Task: estimate the r2SCAN result for hexagonal lutetium(III) hydroxide.
Answer: highest vibration at Γ, without the longitudinal shift 3796 cm⁻¹, frequency of the strongest infrared line 179 cm⁻¹, share of the strongest infrared line in the strength of all 41 %, strength of the strongest infrared line 1235 km/mol per formula unit and strength per volume of all the infrared lines 52.60 km/mol per Å³

Task: estimate the r2SCAN, from the optical spectrum result for Mo2CoB2 (Immm).
Answer: plasma energy of the free electrons 4.25 eV

Task: estimate the r2SCAN result for Sc5Al3O12 (Ia-3d).
Answer: electronic permittivity 4.01, lowest optical vibration at Γ 80 cm⁻¹, highest vibration at Γ, with the longitudinal shift 868 cm⁻¹ and mean frequency of the polar vibrations 105 cm⁻¹

In the lab, CuI (F-43m) shows a volume of 29.08 Å³/atom (diffraction).
Q: What does r2SCAN+D4 give for CuI (P-3m1) (no spin)?
A: The volume is 26.5 Å³/atom.

Task: estimate the PBE result for RbAuC4 (P6/mmm).
Answer: density 4.84 g/cm³, energy above competing phases -21 meV/atom, cohesive energy 6.00 eV/atom and states at Fermi level 0.16 per eV per atom

Q: What does r2SCAN+rVV10 give for Li4Ca3Si4 (Immm)?
A: The energy of formation is -0.35 eV/atom.

Q: What does r2SCAN+rVV10 give for RbInTe2 (I4/mcm)?
A: The density is 5.27 g/cm³, the energy above competing phases is -85 meV/atom and the cohesive energy is 3.02 eV/atom.

Q: What does PBE give for Mg3Sn (I4/mmm)?
A: The theoretical band gap is 0.00 eV.